First-principles data

Formula & Space group & System & expt. & Method & Remark & Formation energy [eV/atom] \\
\hline
Tm3Fe4Si4 & No. 71 & - & - & DFT (PBE) & - & -0.6 \\
Ga2NAs & No. 156 & - & - & MACE-MPA-0+D3(BJ) (machine-learned potential) & - & -0.2 \\
SnHfSe4 & Cmmm & - & - & DFT (PBE) & doubtful: it includes the strain energy of another functional's geometry & -0.7 \\
La2ZnTiO6 & No. 123 & - & - & DFT (PBEsol) & - & -2.9 \\
NiInSi & No. 107 & - & - & DFT (PBE) & doubtful: it includes the strain energy of another functional's geometry & 0.1 \\
Ti3WAl8 & No. 38 & - & - & DFT (PBEsol) & - & -0.3 \\
ordered InGa0.5Al0.5O3 & No. 8 & - & - & SevenNet-0 (machine-learned potential) & - & -1.9 \\
SnSi5Ge6 & No. 156 & - & - & DFT (PBEsol) & - & 0.1 \\
η-AuSn4 & Ccce & - & AuSn4 (phase not stated): formation enthalpy = -9.25 kcal/mol (298.15 K) & PET-MAD-S 1.6 (machine-learned potential) & - & 0.0 \\
Mo2SSe2Te & P3m1 & P3m1 order with 4% unlike pairs & - & MACE-MPA-0+D3(BJ) (machine-learned potential) & - & -0.6 \\
LaScAl2O6 & R32 & - & - & LAK & - & -3.5 \\
YTaO4 & I-4m2 & - & YTaO4 (M' monoclinic, P2/c): formation enthalpy = -2067 kJ/mol (powder, 298 K, oxide melt solution calorimetry with literature oxide enthalpies) & RPBE & doubtful: it includes the strain energy of another functional's geometry & -3.1 \\